Computed values

When V3Se4 in P-1 (+0.75% uniaxial strain parallel to [001]) is calculated with r2SCAN meta-GGA (remark: doubtful: it relaxed to a cell whose proportions differ from the given one's by over 8%), the highest spin magnetic moment among all atomic sites is 2.369 Bohr magnetons, the strain energy per atom is 0.287 meV atom⁻¹ and the uniaxial stress (tension positive) is 0.717 GPa.
When MgHg5S6 in C222 is calculated with PET-MAD-S 1.6 (machine-learned potential), the bulk modulus K is 55 GPa.
We ran r2SCAN meta-GGA on Al4InP2Sb3 in Imm2 (+0.75% uniaxial strain parallel to [001]) and found that its direction-averaged hole mass m_h (harmonic mean) is 0.232 m₀, its strain energy per atom is 0.304 meV atom⁻¹ and its uniaxial stress (tension positive) is 0.497 GPa.
When RhCo2Pt2Al5 in P4/mmm is calculated with r2SCAN meta-GGA, the heat of formation is -0.84 eV atom⁻¹.
When AgCu4NiSn2 in Pm (+1% equibiaxial strain in (010)) is calculated with r2SCAN meta-GGA, the lattice parameter a is 5.542 Å, the lattice parameter b is 4.298 Å, the c-axis length is 5.586 Å, the density is 9.247 g/cm^3, the mean nearest-neighbour distance is 2.603 Å and the min. Ag–1NN distance is 2.638 Å.
When PbCd3SeTe3 in Pmm2 (-0.5% equibiaxial strain in (001)) is calculated with HSE06 hybrid DFT, the electron effective mass is 0.27 m₀.
Measurements on unstrained CuCrO2 (P63/mmc) find a volume of 10.92 Å³/atom (diffraction). When CuCrO2 in P63/mmc (+1.5% biaxial strain in the (0001) plane) is calculated with MACE-MPA-0 (machine-learned potential), the V/N is 11.8 Å^3/atom.
When CaAg2SnSe4 in I-42m is calculated with evGW0@r2SCAN, the calculated bandgap is 1.64 eV.
We ran DFT-LDA on HgGa6Al in P4/mmm (at 10 GPa) and found that its V/N is 15.9 Å^3/atom.
When PbZrO3 (Pbam) is measured, the volume is 14.25 Å³/atom (300 K, diffraction). We ran DFT (PBEsol) on lead zirconate in R3c and found that its V/N is 14.2 Å^3/atom.
When EuAgTeF in P4/nmm is calculated with r2SCAN meta-GGA, the Voigt–Reuss–Hill shear modulus is 23.40 GPa, the E_VRH is 61.21 GPa, the single-crystal elastic constant C11 is 93.81 GPa, the single-crystal elastic constant C12 is 32.36 GPa, the single-crystal elastic constant C13 is 41.65 GPa and the single-crystal elastic constant C33 is 63.89 GPa.
We ran HSE06 hybrid DFT on Nb7Ti in I4/mmm and found that its bulk modulus K is 171 GPa.
When RuAu4Cu3 in Pmmm is calculated with DFT (PBEsol), the DOS within ~0.2 eV of E_F is 0.430 states/eV per atom.
We ran DFT (PBEsol) on Sm2Au2In in Cmmm and found that its density is 10.89 g/cm^3, its mean nearest-neighbour distance is 2.918 Å, its lattice parameter a is 4.454 Å, its lattice parameter b is 14.88 Å, its c-axis length is 3.724 Å and its ⟨d_NN⟩ (Au site, 2-fold coordination) is 2.792 Å.
When tungsten in Fm-3m is calculated with GW (G0W0 from PBEsol), the DOS within ~0.2 eV of E_F is 1.289 states/eV per atom and the ⟨v_F⟩ is 4.624 10⁵ m/s.
We ran SCAN on K2NiF4-type calcium orthogermanate (+1.5% equibiaxial strain in (100)) and found that its strong-absorption onset (α = 10 μm⁻¹) is 5.007 eV, its reflectivity at 589 nm is 10.58 %, its 589 nm refractive index is 1.964, its extinction coefficient at 589 nm is 0.000, its 193 nm refractive index is 2.565 and its extinction coefficient at 193 nm is 0.450.
We ran DFT (PBEsol) on Mn3ZnGe2 in P6/mmm (lattice fixed to that of Mn3SnGe2) and found that its DOS within ~0.2 eV of E_F is 0.790 states/eV per atom, its spin polarization near the Fermi level is -15.57 %, its highest spin magnetic moment among all atomic sites is 2.268 Bohr magnetons, its E_MCA (positive: easy axis, negative: easy plane) is -0.098 meV atom⁻¹, its magnetocrystalline anisotropy energy density (positive for an easy axis) is -1.017 MJ/m³ and its orbital moment of the most magnetic element is 0.011 Bohr magnetons.
We ran PET-OMat-S (machine-learned potential) on Lu2S3 in Pnma (+2% uniaxial strain along [001]) and found that its strain energy per atom is 1.796 meV atom⁻¹ and its uniaxial stress (tension positive) is 1.383 GPa.
When Sr2Rh4NiP3 in P-4m2 is calculated with r2SCAN meta-GGA, the DOS within ~0.2 eV of E_F is 0.554 states/eV per atom, the spin polarization near the Fermi level is 2.14 % and the highest spin magnetic moment among all atomic sites is 0.599 Bohr magnetons.
When Ti2Co8Zn3InGa2 in I4/mmm is calculated with r2SCAN+rVV10 (remark: doubtful: it includes the strain energy of another functional's geometry), the heat of formation is -0.16 eV atom⁻¹.
When V4Ga2GeC in P-3m1 is calculated with SevenNet-l3i5 (machine-learned potential), the lowest q = 0 optical phonon frequency ν_opt (minus sign if imaginary) is 55.71 1/cm.
When Mo4IrCoSi2 in P-4m2 is calculated with DFT (PBEsol) (remark: without LO-TO splitting), the top zone-centre optical mode is 312 1/cm.
When Zr4N3 in C2/m is calculated with DFT (PBEsol), the bulk modulus K is 213 GPa.
We ran PET-OMAD-S (machine-learned potential) on Nb3Mo3SiGe in R3 and found that its V/N is 15.5 Å^3/atom.